## C₁₄H₁₄N₄O₄ (P1̄)
r²SCAN+D3(BJ) results
lattice constant a: 4.635 Å
lattice constant b: 8.604 Å
c lattice constant: 8.862 Å
mass density: 1.524 g/cc
average distance from each atom to its closest neighbor: 1.135 Å
shortest center-to-vertex distance in the N coordination polyhedron: 1.253 Å

## Y₈CoAg₂ (C2/m)
MACE-MPA-0 (machine-learned potential) results
Voigt–Reuss–Hill shear modulus: 15.62 GPa
Hill-averaged Young's modulus: 42.67 GPa
νH: 0.366
longitudinal acoustic velocity (polycrystalline average): 3.643 km/s
aggregate shear-wave velocity VS: 1.673 km/s
Debye temperature from elastic wave velocities: 187.8 K

## Mn₂Co₄AlGe (P4/mmm), +3% axial strain in the [001] direction
DFT (r2SCAN) results
lattice constant a: 3.972 Å
c lattice constant: 5.845 Å
mass density: 8.017 g/cc
average distance from each atom to its closest neighbor: 2.462 Å
shortest center-to-vertex distance in the Ge coordination polyhedron: 2.458 Å
d_max from Ge to its first coordination shell: 2.458 Å

## Co₂SeS (P3̄m1)
r²SCAN+rVV10 results
volume: 13 Å³ per atom

## CdHg3STe3 (Amm2), +1% biaxial strain in the (001) plane
Stillinger-Weber (force field) results
strain energy per atom: 1.149 meV per atom
mean in-plane stress σ∥ (positive = tensile): 0.577 GPa

## ScCrO₄ (Cmcm)
MS-B86bl results
remark: doubtful: it includes the strain energy of another functional's geometry
energy difference ΔE with respect to the I41/amd phase: 5.87 meV per atom

## Ti2FePt9 (P4/mmm)
optPBE-vdW results
remark: not the ground state
DOS within ~0.4 eV of EF: 0.747 states/eV per atom
DOS spin polarization near EF: -31.18 %
maximum local spin moment: 3.288 μ_B

## Ca₂RhZnO₆ (C2/m)
DFT (LDA) results
magnetic moment: 0.2 μB per atom

## TiW₂Mn (P4/nmm), (001)-plane biaxial strain: +1.2%
DFT-PBEsol results
DOS within ~0.2 eV of EF: 0.565 states/eV per atom
strain energy per atom: 5.725 meV per atom
mean in-plane stress σ∥ (positive = tensile): 5.404 GPa

## Au4Ga3Bi3 (P3m1)
DFT (r2SCAN) results
formation enthalpy: -0.1 eV per atom

## Ga₄AlInN₆ (Cmmm)
hybrid DFT (HSE06) results
volume: 10 Å³ per atom

## K2PdS2 (Immm)
hybrid DFT (HSE06) results
calculated min. direct gap: 2.841 eV

## EuMgBi₂ (I4/mmm)
DFT-PBEsol results
magnetic moment: 1.7 μB per atom

## BeZn₃S₃Se (Cm)
PET-OMAD-S+D3(BJ) (machine-learned potential) results
Voigt–Reuss–Hill shear modulus: 36.35 GPa
Hill-averaged Young's modulus: 94.79 GPa
νH: 0.304
longitudinal acoustic velocity (polycrystalline average): 5.438 km/s
aggregate shear-wave velocity VS: 2.886 km/s
Debye temperature from elastic wave velocities: 365.8 K

## CaMg₅ZnCu (C2/c)
DFT (r2SCAN) results
formation enthalpy: -0.1 eV per atom

## BaPdRhGe₂ (F222)
DFT-PBEsol results
DOS within ~0.4 eV of EF: 0.589 states/eV per atom

## Mg₃Hg₃Se₅Te (P3m1)
DFT (r2SCAN) results
volume: 29 Å³ per atom

## ZrVTi₂Si₄ (Pmmm)
DFT (r2SCAN) results
formation enthalpy: -0.4 eV per atom

## PdGeS₂Se (C2/m), ε_biax = +1.5% in the (010) plane, all other strains zero
revTPSS results
electron effective mass: 0.43 m0

## Fe₇Ni₃ (C2/m), +1% axial strain in the [001] direction
DFT-PBEsol results
DOS within ~0.2 eV of EF: 1.170 states/eV per atom
DOS spin polarization near EF: -12.95 %
maximum local spin moment: 2.372 μ_B
strain energy per atom: 0.258 meV per atom
σ_uniaxial (tensile > 0): 1.185 GPa

## Ti₆Ga₂S (Fm3̄m)
DFT (r2SCAN) results
Voigt–Reuss–Hill shear modulus: 51.18 GPa
Hill-averaged Young's modulus: 134.7 GPa
elastic constant C11: 170.8 GPa
elastic constant C12: 97.12 GPa
elastic constant C44: 63.76 GPa
νH: 0.316

## K2HgSiSe4 (I-42m)
DFT (r2SCAN) results
formation enthalpy: -0.9 eV per atom

## Hf₂VIn (P4/mmm), (001)-plane biaxial strain: +1%
DFT-PBEsol results
DOS within ~0.2 eV of EF: 1.101 states/eV per atom
mean Fermi velocity ⟨vF⟩: 2.688 10⁵ m/s
strain energy per atom: 1.236 meV per atom
mean in-plane stress σ∥ (positive = tensile): 1.131 GPa

## LaScPd₂InGa (P2/m)
DFT-PBEsol results
volume: 21 Å³ per atom

## Cs2PtI6 (Fm-3m), -0.75% biaxial strain in the (111) plane
DFT (r2SCAN) results
lattice constant a: 11.53 Å
mass density: 5.303 g/cc
average distance from each atom to its closest neighbor: 3.003 Å
shortest center-to-vertex distance in the Pt coordination polyhedron: 2.699 Å
d_max from Pt to its first coordination shell: 2.699 Å
lattice strain Δd/d0 of the (111) planes: 0.400 %
lab value: unstrained Cs2PtI6 (Fm-3m): a = 11.158 Å (diffraction)

## Li₂BaSiSe₄ (I4̄2m)
DFT-PBEsol results
compression modulus: 38 GPa

## ScTi₂In₃ (Cmmm)
DFT-PBEsol results
DOS within ~0.2 eV of EF: 1.007 states/eV per atom

## Ba₃As₂S₈ (P3̄m1), (0001)-plane biaxial strain: -0.75%
DFT-PBEsol results
onset of the high-absorption region (α ≥ 10/μm): 2.838 eV
spectral reflectance at 589 nm: 23.34 %
RI at 589 nm: 2.852
k at 589 nm: 0.206
RI at 193 nm: 2.109
k at 193 nm: 2.218

## FeB (P-6m2), -0.75% uniaxial strain along [1-100]
DFT-PBEsol results
DOS within ~0.2 eV of EF: 0.430 states/eV per atom
mean Fermi velocity ⟨vF⟩: 3.698 10⁵ m/s
strain energy per atom: 0.551 meV per atom
σ_uniaxial (tensile > 0): -2.991 GPa

## CrPt9Ag2 (P4/mmm), spins ferromagnetic
DFT-PBEsol results
lattice constant a: 3.910 Å
c lattice constant: 11.76 Å
mass density: 18.69 g/cc
average distance from each atom to its closest neighbor: 2.732 Å

## AgAuSrO₂ (C2/c)
DFT (r2SCAN) results
mass density: 7.978 g/cc
average distance from each atom to its closest neighbor: 2.128 Å
lattice constant a: 8.455 Å
lattice constant b: 8.205 Å
c lattice constant: 6.605 Å
angle β between the conventional lattice vectors a and c: 129.5 °

## RuGaCl₆ (R3̄), (0001)-plane biaxial strain: -1.5%
DFT-PBEsol results
volume: 20 Å³ per atom